First-principles data

We ran DFT (r2SCAN) on In5P3As2 (Cm) (remark: doubtful: it includes the strain energy of another functional's geometry) and found that its formation energy per atom is -0.38 eV atom⁻¹. We ran DFT (r2SCAN) on SnHfSiGeO₈ (I-4m2) and found that its cell length a is 6.556 Å and its c is 6.182 Å. We ran PBE0 on Al substituting for Cd (next to 4 Se) in Cd4Se3Te (Pmm2) (25% Al) and found that its calculated E_gap (HOMO-LUMO) is 0.000 eV. We ran PBE+D3(BJ) on a sheet of Sb2S3 (Pnma) (1 layer) and found that its formation energy per atom is -0.25 eV atom⁻¹. When Si₅C₃Ge₂ (C2) is calculated with PET-MAD-S 1.6 (machine-learned potential), the formation energy per atom is 0.14 eV atom⁻¹. We ran DFT (PBE) on ordered Hf₀.₅Zr₀.₅O₂ (Pc) and found that its volume is 11.4 Å^3/atom. When the (0001) surface of 4H-Cu (P63/mmc) (14.5 Å film) is calculated with LDA (VWN), the N(E) within ~0.2 eV of E_F is 0.329 states/eV per atom. We ran DFT (PBEsol) on lead incorporated on the aluminum sublattice (Pb_Al) in AlScMgO₄ (R3m) (sublattice concentration 1/4) (remark: doubtful: it includes the strain energy of another functional's geometry) and found that its substitutional energy is 7.64 eV. We ran TPSS on Bi substituting for Se in PdSe2 (Pa-3) (12.5% Bi) and found that its N(E) within ~0.4 eV of E_F is 0.565 states/eV per atom. When silicon incorporated on the aluminum sublattice (Si_Al) (site 1 of 5) in Al₅Cu₂NiCo₂ (P4mm) (Si doping level: 10%) is calculated with DFT (PBEsol), the cell length a is 2.849 Å, the c is 14.65 Å, the average nearest-neighbor distance at the 14-coordinate dopant site is 2.635 Å and the per-atom volume change ΔV/V_0 is -0.927 %. When the (010) surface plane of ScCu (Cmcm) (19.8 Å thin film) is calculated with DFT (PBEsol), the average nearest-neighbor distance is 2.646 Å, the film thickness (nucleus to nucleus) is 17.46 Å and the minimum distance between any two atoms is 2.610 Å. We ran DFT (PBEsol) on boron incorporated on the nitrogen sublattice (B_N) in MoTiN₂ (P-3m1) (sublattice concentration 1/18) and found that its substitutional energy is 3.06 eV. When MgZnGe2O6 (Cm) is calculated with rigid-ion Morse (force field), the polycrystalline shear modulus in the Voigt-Reuss-Hill approximation is 66.74 GPa, the aggregate Young's modulus Y (VRH) is 169.7 GPa, the highest zone-center phonon frequency of the computed cell is 887.5 1/cm and the energy relative to the composition-weighted average of MgGeO₃ and ZnGeO₃ in their C2/m forms is 0.430 meV atom⁻¹. When a slab model of the (11-20) surface of AlB₂ (thickness of about 8 Å, with substitution of the outermost Al by Mn) is calculated with DFT (PBEsol), the WF is 5.58 eV. We ran DFT (PBE) on BC8 Sn and found that its volume is 33.7 Å^3/atom. In the lab, Sn (I41/amd) shows a volume of 27.06 Å³/atom (298 K, diffraction). We ran MACE-MPA-0 (machine-learned potential) on Li₂PNO₆ (R32) and found that its formation energy per atom is -1.63 eV atom⁻¹. When Hf₃SnO₈ (P3m1) is calculated with DFT (LDA), the cell length a is 6.271 Å and the c is 10.23 Å. When a neutral N vacancy (site 2 of 2) in β-Si3N4 (P63/m) (28-atom cell) is calculated with DFT (PBE), the avg. 1NN radial relaxation around the defect (+ outward, − inward) is -0.080 Å and the maximum atomic displacement in the host lattice is 0.082 Å. We ran PBE+D3(BJ) on an ultrathin sheet of BiSbSe₂Te (R3m) (3-layer-thick film) and found that its average nearest-neighbor distance is 2.904 Å, its out-of-plane distance between the outermost atoms is 26.48 Å and its average interlayer spacing is 9.634 Å. When a neutral B vacancy in Ni2B (I4/mcm) (24-atom cell, B-rich) is calculated with SevenNet-l3i5 (machine-learned potential), the E_f is 1.06 eV. We ran optB86b-vdW on Pb₄Si₄C₅Ge₃ (Pm) (remark: doubtful: it includes the strain energy of another functional's geometry) and found that its formation energy per atom is 0.73 eV atom⁻¹. We ran DFT (LDA) on a neutral silver antisite on the copper site (Ag_Cu) (next to 2 Ag, 7 Al and 3 Cu) in Al₅Cu₄Ag (Cm) (30-atom host supercell) and found that its N(E) within ~0.4 eV of E_F is 0.202 states/eV per atom. We ran DFT (PBEsol) on arsenic incorporated on the silicon sublattice (As_Si) in WNbCSi (Pmm2) (sublattice concentration 1/8) and found that its substitutional energy is 0.08 eV. We ran RPBE on the (111) surface plane of antifluorite SnMg₂ (15.6 Å thin film) and found that its conduction band minimum below the vacuum level is 3.00 eV.